Computed values

When Ti3RuO8 in Immm is calculated with r2SCAN, the G-modulus is 110 GPa and the Young's modulus E is 286 GPa.

When the HoZr3Ir2(110) surface in Fd-3m is calculated with r2SCAN, the surface formation energy is 1.57 J m⁻².

We ran r2SCAN on Zr30Nb6C30N in P2/m (spin-restricted) and found that its ρ_calc is 6.69 g/cm3, its cohesive energy E_c is 7.52 eV atom⁻¹ and its N(E_F) is 0.267 per eV per atom.

When Li2Pd5Si in Pbam is calculated with r2SCAN, the magnetic moment is 0.00 Bohr magnetons per atom.

We ran a constant relaxation time in r2SCAN with spin-orbit coupling on SrGa2As2 in P63/mmc (temperature: 300, doping: 20) and found that its Seebeck coefficient at room temperature and an electron concentration of 10²⁰ cm⁻³ in the constant relaxation time approximation is -106 uV/K and its thermopower at room temperature for hole doping of 10²⁰ cm⁻³ within the constant scattering time approximation is 37 uV/K.

When Li2ZrF6 in P-31m is calculated with HSE06, the calculated bandgap is 9.04 eV.

When Sr3Pt2 in R-3 is calculated with r2SCAN+rVV10, the cell volume per atom is 29.1 Å³/atom.

When Zn3In2F8 in C2/m is calculated with a hybrid's calculation of manganese's light (HSE06 ΔSCF on r2SCAN+U's structure, scaled to measurement), the Mn²⁺ emission energy is 2.027 eV.

When GaSiO3 in I41/a is calculated with r2SCAN+rVV10, the magnetic moment is 0.00 Bohr magnetons per atom.

We ran r2SCAN on CrB-type VB and found that its elongation of the equilibrium morphology is 1.05, its particle flatness (Wulff model) is 1.03, its fraction of the Wulff shape covered by the predominant {hkl} family is 53 %, its Wulff-averaged surface energy is 3.77 J m⁻², its E_form (5 nm NP) is -0.647 eV atom⁻¹ and its equilibrium morphology sphericity is 0.93.

When LiNi2Ga in I4/mmm is calculated with r2SCAN, the compression modulus is 136 GPa.

When YTi4N6 in Cmcm is calculated with r2SCAN, the compression modulus is 238 GPa.

When the D019 Co3Pt(0001) surface in P63/mmc is calculated with RPBE, the oxygen adsorption energy calculated with the RPBE functional is 0.17 eV, the *CO adsorption energy ΔE from RPBE is -1.26 eV and the RPBE adsorption energy of O relative to that of CO is 1.44 eV.

When TmNi3As2 in Pmmn is calculated with r2SCAN+rVV10, the Wulff-averaged surface energy is 1.59 J m⁻², the fraction of the Wulff shape covered by the predominant {hkl} family is 46 %, the particle flatness (Wulff model) is 1.011, the elongation of the equilibrium morphology is 1.02, the equilibrium morphology sphericity is 0.95 and the E_form (5 nm NP) is -0.608 eV atom⁻¹.

We ran r2SCAN on LuRuO4 in P21/c and found that its cell volume per atom is 12.1 Å³/atom.

When Na2OsO5 in Cc is calculated with r2SCAN, the cell volume per atom is 14.0 Å³/atom.